{"compound": "α-Sn", "space_group": "Fd-3m", "system": "-1% biaxial strain in the (111) plane", "method": "GFN1-xTB (tight binding)", "cell volume per atom [Å3/atom]": 34.0, "measured": "unstrained Sn (Fd-3m): volume = 34.19 Å³/atom (diffraction)"}
{"compound": "Ag2PbO2", "space_group": "C2/c", "system": "-1.5% biaxial strain in the (001) plane", "method": "vdW-DF-cx", "remark": "doubtful: it relaxed to a cell whose proportions differ from the given one's by over 8%", "cell volume per atom [Å3/atom]": 16.7, "measured": "unstrained Ag2PbO2 (C2/c): volume = 17.34 Å³/atom (diffraction)"}
{"compound": "Lu2YNdO6", "space_group": "R32", "method": "DFT (PBEsol)", "cell volume per atom [Å3/atom]": 13.7}
{"compound": "Cu2SrO2", "space_group": "I4_1/amd", "method": "LDA+U", "cell volume per atom [Å3/atom]": 13.7}
{"compound": "ordered Hf0.4Zr0.6N", "space_group": "R-3m", "method": "DFT (PBEsol)", "cell volume per atom [Å3/atom]": 11.6}
{"compound": "Ag4Se3", "space_group": "R-3m", "method": "PET-OMat-S (machine-learned potential)", "cell volume per atom [Å3/atom]": 21.4}
{"compound": "ordered Sn0.5Si0.5", "space_group": "Pmma", "system": "ε_biax = -2% in the (010) plane", "method": "DFT (PBEsol)", "cell volume per atom [Å3/atom]": 26.1}
{"compound": "HfWO4", "space_group": "P2_1/c", "method": "DFT (PBEsol)", "cell volume per atom [Å3/atom]": 11.8}